Computed values

Calculations on monoclinic La14Zn10O31 (lanthanum zinc oxide) (space group Pm, No. 6) with r2SCAN+U yield an energy of formation of -2.9 eV/atom.
Calculations on cubic CuSn4S8 (copper tin sulfide) (space group F-43m, No. 216) with DFT (r2SCAN) yield an energy of formation of -0.5 eV/atom.
Calculations on orthorhombic CsRh4GeSiAs (space group Pmmm, No. 47) with DFT-PBEsol yield an energy of formation of -0.6 eV/atom.
Calculations on KIn2VN4 (space group P3121) with DFT (r2SCAN) yield an energy of formation of -0.4 eV/atom.
Calculations on tetragonal Ni12Ga4B (nickel gallium boride) (space group P4/mmm, No. 123) with DFT-PBEsol yield an energy of formation of -0.4 eV/atom.
Calculations on tetragonal Ti3Ga2N2 (titanium gallium nitride) (space group I4/mmm, No. 139) with DFT (r2SCAN) yield an energy of formation of -1.1 eV/atom.
Calculations on Zn3(BO3)2 (space group P-1) with hybrid DFT (HSE06) yield an energy of formation of -2.0 eV/atom.
Calculations on monoclinic nickel metavanadate (space group P2/m, No. 10) with r2SCAN+U yield an energy of formation of -2.1 eV/atom.
Calculations on triclinic CaMg15Ge16AsN31 (space group P1, No. 1) with DFT (r2SCAN) yield an energy of formation of -0.7 eV/atom.
With DFT (r2SCAN), we obtain for hexagonal K3Na3AlO4F (space group P6_3mc, No. 186) an energy of formation of -2.0 eV/atom.
With DFT (r2SCAN), we obtain for Ti3B16O6N16 (space group P-3) an energy of formation of -1.8 eV/atom.
Calculations on tetragonal Ba2ScWO5N (space group I4mm, No. 107) with DFT (r2SCAN) yield an energy of formation of -2.9 eV/atom.
Calculations on orthorhombic TlAgZn14S16 (thallium silver zinc sulfide) (space group Imm2, No. 44) with r2SCANh yield an energy of formation of -0.9 eV/atom.
Calculations on monoclinic Nb3O7 (niobium oxide) (space group P2_1/m, No. 11) with r2SCAN+rVV10 yield an energy of formation of -2.8 eV/atom.
Calculations on monoclinic Pb2(PO4)I (space group P2_1/c, No. 14) with DFT (r2SCAN) yield an energy of formation of -1.8 eV/atom.
Calculations on rhombohedral AuZn7Al7SnP8S8 (space group R3m, No. 160) with r2SCANh yield an energy of formation of -0.8 eV/atom.
Calculations on Sm2Ge2O7 (space group Fd-3m) with r2SCAN+rVV10 yield an energy of formation of -2.8 eV/atom.
Calculations on orthorhombic Er2RhB6 (erbium rhodium boride) (space group Pbam, No. 55) with DFT (r2SCAN) yield an energy of formation of -0.7 eV/atom.
With DFT-PBEsol, we obtain for B2 ScPt (space group Pm-3m, No. 221) an energy of formation of -1.2 eV/atom. Experiment gives it a formation enthalpy of -209.6 kJ/mol.
With DFT (r2SCAN), we obtain for cubic Nd2Pd2O7 (neodymium palladium oxide) (space group Fd-3m, No. 227) an energy of formation of -2.0 eV/atom.
Calculations on hexagonal CaZnSi (calcium zinc silicide) (space group P6_3/mmc, No. 194) with DFT (r2SCAN) yield an energy of formation of -0.5 eV/atom.
With r2SCAN+rVV10, we obtain for monoclinic Tl6Cd2Br3Cl7 (space group Pm, No. 6) an energy of formation of -1.2 eV/atom.
With DFT (r2SCAN), we obtain for triclinic Hf7IO16 (space group P1, No. 1) (spin polarisation off) an energy of formation of -3.3 eV/atom.
With DFT (r2SCAN), we obtain for triclinic NiNbO4 (nickel niobium oxide) (space group P-1, No. 2) an energy of formation of -2.1 eV/atom.